DFT results

Within HSE06+D3(BJ), As5Te7I (P1) is found to have a calculated widest DOS gap near the Fermi level E_F of 0.607 eV and a calculated highest occupied to lowest unoccupied eigenvalue gap of 0.607 eV.
Ga11 Ge1 S6 Se6 (P3) (widely separated impurity pair) was studied in HSE06+D3(BJ), where its calculated widest DOS gap near the Fermi level E_F equals 1.101 eV and its calculated highest occupied to lowest unoccupied eigenvalue gap equals 1.101 eV.
As measured, undoped AgAlTe2 (chalcopyrite, I-42d) has a band gap of 2.27 eV (300 K). Within DFT (PBEsol), a Pb_Ag center in AgAlTe2 (silver aluminum telluride) (I-42d) (1 in every 8 substituted) is found to have a calculated widest DOS gap near the Fermi level E_F of 0.686 eV and a calculated highest occupied to lowest unoccupied eigenvalue gap of 0.000 eV.
Be16 O15 P1 (Cm) was studied in DFT (PBEsol), where its calculated widest DOS gap near the Fermi level E_F equals 4.065 eV and its calculated highest occupied to lowest unoccupied eigenvalue gap equals 0.448 eV.
A Sb_Bi center in Bi1 Lu3 O3 (C2/m) (1 in every 4 substituted) was studied in HISS+SOC, where its calculated widest DOS gap near the Fermi level E_F equals 0.728 eV and its calculated highest occupied to lowest unoccupied eigenvalue gap equals 0.728 eV.
Si11 Sn1 (Pm) was studied in hybrid DFT (HSE06), where its calculated widest DOS gap near the Fermi level E_F equals 0.842 eV and its calculated highest occupied to lowest unoccupied eigenvalue gap equals 0.842 eV.
A P_Ga⁰ center (site 3 of 4) in B1 Ga4 N1 P4 (Cm) (30 atoms/cell) was studied in hybrid DFT (HSE06), where its calculated widest DOS gap near the Fermi level E_F equals 1.059 eV and its calculated highest occupied to lowest unoccupied eigenvalue gap equals 1.059 eV.
Ca1 Cd2 Cs2 S4 (C2/m) was studied in DFT (r2SCAN), where its calculated widest DOS gap near the Fermi level E_F equals 2.462 eV and its calculated highest occupied to lowest unoccupied eigenvalue gap equals 2.462 eV.
In the lab, undoped Ag1 C1 N1 O1 (Cmcm) shows an optical gap of 4.0 eV (optical). Within M05-2X, a Li_Ag center in Ag1 C1 N1 O1 (Cmcm) (1 in every 8 substituted) is found to have a calculated widest DOS gap near the Fermi level E_F of 6.777 eV and a calculated highest occupied to lowest unoccupied eigenvalue gap of 6.777 eV.
Within HSE06+D3(BJ), Hf1 S2 Se2 Zr1 (P3m1) is found to have a calculated widest DOS gap near the Fermi level E_F of 1.288 eV and a calculated highest occupied to lowest unoccupied eigenvalue gap of 1.288 eV.
Ge2 Si7 Sn3 (P3m1) was studied in HISS, where its calculated widest DOS gap near the Fermi level E_F equals 0.972 eV and its calculated highest occupied to lowest unoccupied eigenvalue gap equals 0.972 eV.
When undoped Li2ZnSnSe4 (Pc) is measured, the band gap is 2.0 eV (powder, diffuse reflectance). Within DFT (r2SCAN), an Ag_Li center (site 1 of 2) in wurtz-kesterite Li2ZnSnSe4 (1 in every 8 substituted) is found to have a calculated widest DOS gap near the Fermi level E_F of 1.774 eV and a calculated highest occupied to lowest unoccupied eigenvalue gap of 1.774 eV.
Within DFT (r2SCAN), a Br_Se center (next to 4 Zn) in Hg1 S1 Se2 Zn2 (Imm2) (1 in every 10 substituted) is found to have a calculated widest DOS gap near the Fermi level E_F of 0.791 eV and a calculated highest occupied to lowest unoccupied eigenvalue gap of 0.000 eV.
As substituting for Se in Cu2HgGeS3Se (Cm) (1 in 4) was studied in DFT (r2SCAN), where its calculated widest DOS gap near the Fermi level E_F equals 0.251 eV and its calculated highest occupied to lowest unoccupied eigenvalue gap equals 0.000 eV.
A Ru_Ta center in M'-type gadolinium tantalate (1 in every 4 substituted) was studied in hybrid DFT (HSE06) (remark: doubtful), where its calculated widest DOS gap near the Fermi level E_F equals 2.527 eV.
Experiment gives undoped AgInS2 (tetragonal chalcopyrite, I-42d) a band gap of 1.87 eV. Within TASK, a Na_Ag center in chalcopyrite silver indium sulfide (10% Na-doped) is found to have a calculated widest DOS gap near the Fermi level E_F of 1.738 eV and a calculated highest occupied to lowest unoccupied eigenvalue gap of 1.738 eV.
Bi1 Cl6 Cs1 Pb1 (P312) was studied in MN15, where its calculated widest DOS gap near the Fermi level E_F equals 6.247 eV and its calculated highest occupied to lowest unoccupied eigenvalue gap equals 6.247 eV.
Experimentally, undoped WO3 (P21/c) has a band gap of 2.6 eV. Mg substituting for W in WO3 (P-421m) (1 in 8) was studied in hybrid DFT (HSE06) (remark: doubtful: the moment doesn't fit the electron count, so bands are partly filled on this k-mesh), where its calculated widest DOS gap near the Fermi level E_F equals 1.402 eV, its calculated highest occupied to lowest unoccupied eigenvalue gap equals 0.000 eV, its net spin magnetisation per cell equals 1.002 μB and its largest local magnetic moment (spin contribution) equals 1.223 μB.
A N_O center (6-fold site) in Cl1 La1 Nb2 O7 Rb2 (P4/mmm) (14.3% N-doped) was studied in hybrid DFT (HSE06), where its calculated widest DOS gap near the Fermi level E_F equals 0.297 eV and its net spin magnetisation per cell equals 1 μB.
A V_Al⁰ center in Al1 H1 O4 Sr3 (I4/mcm) (36 atoms/cell) was studied in hybrid DFT (HSE06), where its calculated widest DOS gap near the Fermi level E_F equals 3.668 eV, its calculated highest occupied to lowest unoccupied eigenvalue gap equals 1.561 eV, its net spin magnetisation per cell equals 3 μB and its largest local magnetic moment (spin contribution) equals 0.612 μB.
A Tl_Sn center in O7 Sn1 Ti3 (P21/m) (1 in every 4 substituted) was studied in hybrid DFT (HSE06), where its calculated widest DOS gap near the Fermi level E_F equals 1.284 eV, its calculated highest occupied to lowest unoccupied eigenvalue gap equals 1.284 eV, its net spin magnetisation per cell equals 1 μB and its largest local magnetic moment (spin contribution) equals 0.176 μB.
Al1 N2 Sc1 (P2/m) was studied in hybrid DFT (HSE06), where its calculated widest DOS gap near the Fermi level E_F equals 1.908 eV and its calculated highest occupied to lowest unoccupied eigenvalue gap equals 1.908 eV.
Within hybrid DFT (HSE06), P6 Pt4 Sr1 (C2/c) is found to have a calculated widest DOS gap near the Fermi level E_F of 0.804 eV and a calculated highest occupied to lowest unoccupied eigenvalue gap of 0.804 eV.
Within DD-r²SCANH, a neutral Co vacancy in CoI3 (C2/m) (32-atom cell) is found to have a calculated widest DOS gap near the Fermi level E_F of 0.840 eV and a largest local magnetic moment (spin contribution) of 0.160 μB.